O3-LiNiO2: theory against experiment

Band gap
- calculated, SCAN: 0.00 eV
- calculated, PW91: 0.00 eV
- calculated, TPSS: 0.00 eV
- calculated, revPBE: 0.00 eV
- calculated, PBEsol: 0.00 eV
- calculated, LDA: 0.00 eV
- calculated, WC: 0.00 eV
- calculated, PBE: 0.00 eV
- calculated, r2SCAN: 0.00 eV
- calculated, HSE03: 0.00 eV
- lab: 0.4 eV (powder)

Lattice constant c
- calculated, PBE: 14.19 Å
- calculated, r2SCAN: 14.07 Å
- calculated, PBEsol: 13.99 Å
- lab: 14.2 Å (hexagonal layered)
- lab: 14.19 Å (α-NaFeO2 type)
- lab: 14.18 Å (layered, hexagonal)

Lattice constant a
- calculated, PBEsol: 2.858 Å
- calculated, PBE: 2.895 Å
- calculated, r2SCAN: 2.856 Å
- lab: 2.877 Å (α-NaFeO2 type, powder, 2.0% Ni in Li layer, XRD Rietveld refinement)
- lab: 2.885 Å (hexagonal layered)
- lab: 2.878 Å (α-NaFeO2 type)
- lab: 2.878 Å (layered R-3m, powder, hexagonal setting, XRD Rietveld refinement)

Formation energy
- calculated, PBEsol: -1.357 eV/atom
- lab: -593.2 kJ/mol, or -1.537 eV/atom (formation enthalpy, powder, 298 K, high-temperature oxide melt drop solution calorimetry)

Density
- calculated, PBE: 4.721 g/cm³
- calculated, r2SCAN: 4.894 g/cm³
- calculated, PBEsol: 4.915 g/cm³
- lab: 4.8 g/cm³
- lab: 4.78 g/cm³
- lab: 4.81 g/cm³ (rhombohedral CsCl2I type)
- lab: 4.7 g/cm³ (layered)